First-principles data

With r2SCAN+D3(BJ), we obtain for a 2D form of zirconium tungsten molybdenum sulfide ZrWMoS6 (Cm) (1 layer) an ionization energy of 6.32 eV. Calculations on a 2D form of GeP with HSE06 hybrid DFT yield an ionization energy of 6.09 eV. Calculations on the (100) AsGa3In2P4 surface (Imm2) (4.0 Å film) with HISS yield an ionization energy of 5.92 eV. With HISS, we obtain for a slab cut parallel to the (110) plane of lanthanum titanium oxide La2Ti2O7 (about 12 Å thick (on the ordered crystal's own axes), with S for the outermost O) an ionization energy of 7.54 eV. With r2SCAN meta-GGA, we obtain for the (110) Br6Cs2Ge surface (Fm-3m) (11.3 Å film) an ionization energy of 6.60 eV. With BLYP, we obtain for the (100) AsBa2BiCd surface (Cmc21) (9.4 Å film) an ionization energy of 3.07 eV. With HSE06 hybrid DFT, we obtain for the (10-10) surface of Cd3S2Te (P63mc) (3.7 Å film) an ionization energy of 5.59 eV. Calculations on the (010) surface of MoBiO4 (Pnc2) (5.4 Å film) with r2SCAN meta-GGA yield an ionization energy of 4.32 eV. Calculations on the (010) Cs2H5N surface (Cm) (4.4 Å film) with r2SCAN meta-GGA yield an ionization energy of 3.33 eV. With HSE06 hybrid DFT, we obtain for a slab cut parallel to the (001) plane of bismuth aluminum oxide BiAlO3 (about 10 Å thick (on the ordered crystal's own axes), with La for the outermost Bi) an ionization energy of 6.26 eV. Calculations on the (010) PSbSnZn surface (Cc) (8.4 Å film) with DFT (PBEsol) yield an ionization energy of 4.83 eV. Calculations on bromine substituting for chlorine in a sheet of ClOTl (1 in 8) with DFT (PBEsol) (remark: doubtful) yield an ionization energy of 7.35 eV. Calculations on a 2D form of gallium selenide GaSe (C2/m) (1 layer) with rev-vdW-DF2 yield an ionization energy of 5.71 eV. In the lab, GaSe (P-6m2) shows an ionisation energy of 5.4 eV (ultraviolet photoemission in ultrahigh vacuum). Calculations on the (010) surface plane of lead oxide PbO (P212121) (8.2 Å film) with DFT (PBEsol) yield an ionization energy of 4.48 eV. Calculations on the (100) surface plane of silver cadmium aluminum selenide AgCd2AlSe4 (I-42m) (12.0 Å film) with HSE06 hybrid DFT yield an ionization energy of 6.51 eV. Calculations on the (100) orthorhombic perovskite AlO3Sc surface (5.2 Å film) with DFT-LDA yield an ionization energy of 6.22 eV.